1. orthorhombic GeSc2SeTe3 (space group Imm2), uniaxial [001] strain of -1.5%: PBEsol strain energy 2.808 meV per atom, applied uniaxial stress (σ > 0 for tension) -2.110 GPa
2. Cd4Mg3ZnTe8 (space group I-4m2): PBE average volume per atom 35.4 Å^3/atom
3. AgCoO2 (space group R-3m): r2SCAN average volume per atom 10.9 Å^3/atom
4. CoAg3 (space group Pmm2), -1.5% uniaxial strain along [100]: EAM (force field) average volume per atom 15.6 Å^3/atom
5. orthorhombic SnSiO4 (space group Cmmm): r2SCAN average volume per atom 9.9 Å^3/atom
6. rhombohedral GeSi2N4 (space group R3m), P = 8 GPa: r2SCAN theoretical bandgap 3.28 eV
7. Mn3Sn (space group P63/mmc), spins alternating (0001) planes: PBE density of states N(E) averaged over approximately E_F ± 0.2 eV 0.684 states/eV per atom, largest local spin magnetic moment μ_spin 2.054 μB, E − E_FM (FM-initialized reference) -39.28 meV per Mn atom; vs lab value: Mn3Sn (hexagonal, AB-stacked breathing kagome, P63/mmc): ordered moment 3 μB (for Mn, neutron diffraction)
8. orthorhombic CuCsO2 (space group Cmcm): r2SCAN theoretical smallest direct gap 1.420 eV
9. high-temperature cubic barium sulphate: MACE-MPA-0 (machine-learned potential) K_0 49 GPa; vs lab value: BaSO4 (Pnma): bulk modulus 58 GPa
10. monoclinic Pd4GeSi3 (space group Pm), (010) in-plane biaxial strain of -1%: r2SCAN cell length a 5.565 Å, length of lattice vector b 3.535 Å, lattice parameter c 6.111 Å, mass per unit volume 8.046 g cm⁻³, mean nearest-neighbor separation 2.438 Å, shortest Pd–neighbor distance in the first coordination shell 2.420 Å
11. ZnGeN2 (space group R3m), -1.6% biaxial strain in the (0001) plane: LDA average volume per atom 11.0 Å^3/atom; vs lab value: unstrained ZnGeN2 (Pna21): volume 11.40 Å³/atom (diffraction)
12. tetragonal Cd2Ni3Co3N2 (space group P-4m2): BLYP magnetic moment per atom 0.37 Bohr magnetons per atom
13. tetragonal Ga3Ta (space group I4/mmm), (001) in-plane biaxial strain of +2%: PBEsol frequency of the lowest Γ-point optical mode (negative values denote imaginary frequencies) 90.36 cm^-1
14. hexagonal ZnMg2O3 (space group P-6m2), (0001) in-plane biaxial strain of +1%: r2SCAN average electron effective mass 0.33 m_e
15. AlVTe4 (space group P-6m2): LDA density of states N(E) averaged over approximately E_F ± 0.2 eV 0.704 states/eV per atom, spin polarization near E_F -27.31 %, largest local spin magnetic moment μ_spin 0.702 μB
16. stannous selenide, sheet, biaxial in-plane strain ε = -1%: PBEsol (remark: doubtful) average electron effective mass 0.12 m_e